Calculated properties

With RPA@r²SCAN, we obtain for trigonal Ga3BN3As (space group No. 156) a formation energy per atom of -0.47 eV/atom.

With r2SCAN, we obtain for tetragonal Au3PSe4 (space group No. 121) a density ρ of 7.934 g/cm^3, an average nearest-neighbor distance ⟨d_NN⟩ of 2.404 Å, a lattice constant a of 5.861 Å, a cell parameter along the c axis of 11.43 Å and a ⟨d_NN⟩ (Au site, 4-fold coordination) of 2.603 Å.

Calculations on 6H-silicon carbide with GW (G0W0@r²SCAN) yield a calculated band gap E_g of 3.09 eV. Measurements on it find a band gap of 3.0 eV (6H, indirect).

Calculations on orthorhombic ScY2 (space group No. 63) with r²SCAN+SOC yield an atomic volume of 30.4 Å³/atom.

Calculations on monoclinic ZrLaBa2O6 (space group No. 12) (-2.4% [010] uniaxial strain) with v2-sregTM yield a DOS near E_F (about ±0.2 eV) of 1.066 states/eV per atom.

With SevenNet-l3i5 (machine-learned potential), we obtain for monoclinic GaCuLi2F6 (space group No. 12) an atomic volume of 12.1 Å³/atom.

With PBEsol, we obtain for tetragonal Ga4Sc2ZrHfSb4 (space group No. 107) a formation energy per atom of -0.49 eV/atom.

Calculations on trigonal MoNbTa4C3 (space group No. 156) with PBEsol yield a lowest zone-centre optic mode frequency (negative when imaginary) of 62.37 1/cm, a 300 K lattice-scattering resistivity in the basal plane of 19.48 μΩ cm, a 300 K lattice-scattering resistivity along c of 15.26 μΩ cm, an EPC constant λ of 0.227 and an electronic mean free path at room temperature of 13.04 nm.

Calculations on ZnHfO3 (space group R3c) with rev-vdW-DF2 (remark: doubtful: it includes the strain energy of another functional's geometry) yield a formation energy per atom of -2.84 eV/atom.

Calculations on tetragonal V2YGe2 (space group No. 139) with PBEsol yield a lowest zone-centre optic mode frequency (negative when imaginary) of 133.2 1/cm, a 300 K lattice-scattering resistivity in the basal plane of 17.00 μΩ cm, a 300 K lattice-scattering resistivity along c of 39.01 μΩ cm, an EPC constant λ of 0.196 and an electronic mean free path at room temperature of 9.335 nm.

With optPBE-vdW, we obtain for rhombohedral Si5C2Ge3 (space group No. 160) (pressure: 4 GPa) an atomic volume of 16.4 Å³/atom.

With r2SCAN, we obtain for hexagonal HfYN (space group No. 187) a density ρ of 8.869 g/cm^3, an average nearest-neighbor distance ⟨d_NN⟩ of 2.497 Å, a lattice constant a of 3.301 Å, a cell parameter along the c axis of 11.17 Å and a ⟨d_NN⟩ (Y site, 3-fold coordination) of 2.352 Å.

With r²SCAN+D3(BJ), we obtain for orthorhombic LaSeCl (space group No. 59) a lattice constant a of 4.739 Å, a cell parameter along the b axis of 5.234 Å, a cell parameter along the c axis of 7.096 Å, a density ρ of 4.780 g/cm^3, an average nearest-neighbor distance ⟨d_NN⟩ of 2.958 Å and an average distance from Se to its 4 nearest neighbors of 2.964 Å.

With PET-MAD-S 1.6 (machine-learned potential), we obtain for rhombohedral GeSi7C2 (space group No. 160) a polycrystalline shear modulus in the Voigt-Reuss-Hill approximation of 68.34 GPa, an E_VRH of 169.5 GPa, an elastic constant C11 of 183.4 GPa, an elastic constant C12 of 49.23 GPa, an elastic constant C13 of 65.55 GPa and an elastic constant C33 of 273.9 GPa.

Calculations on CsRbCdZrO4 (space group I-4) with r2SCAN yield a static dielectric constant ε_0 of 11.5.

Calculations on trigonal Sr2SeH2 (space group No. 164) with optB88-vdW (remark: without LO-TO splitting) yield a highest phonon wavenumber at q = 0 (without LO–TO splitting) of 892 1/cm.

With HLE17, we obtain for rhombohedral SnB2TiO6 (space group No. 148) (remark: doubtful) an electron effective mass of 3.13 m_0.

Calculations on triclinic PN (phosphorus mononitride) (space group No. 1) with HSE06+D3(BJ) yield a calculated smallest valence-to-conduction band gap at the same k-point of 2.975 eV.

With PBEsol, we obtain for rhombohedral W4C3 (space group No. 160) a bulk modulus B of 369 GPa.

With LDA, we obtain for monoclinic Cd2PbRb2Te4 (space group No. 12) (lattice parameters set to Rb2PbCd2Se4 values) a calculated band gap E_g of 0.94 eV.

Calculations on cubic Al3InAs4 (space group No. 215) (-0.8% [001] uniaxial strain) with MGGAC yield a calculated smallest valence-to-conduction band gap at the same k-point of 2.261 eV.

With r2SCAN, we obtain for WRuSi2 (space group P-6m2) a ρ_0λ within the basal plane of 11.56 10⁻¹⁶ Ω m² and a c-axis resistivity scaling figure of merit (ρ_0λ) of 25.14 10⁻¹⁶ Ω m².

Calculations on tetragonal HfCl4 (hafnium tetrachloride) (space group No. 121) with r²SCAN+D3(BJ) yield an atomic volume of 31.4 Å³/atom. In the lab, HfCl4 (P2/c) shows a volume of 27.35 Å³/atom (diffraction).

With optB86b-vdW, we obtain for MnP-type platinum silicide (-1.5% biaxial strain parallel to (100)) a calculated band gap E_g of 0.00 eV. When unstrained PtSi (B31, Pnma) is measured, the band gap is 0 eV (a metal, no gap).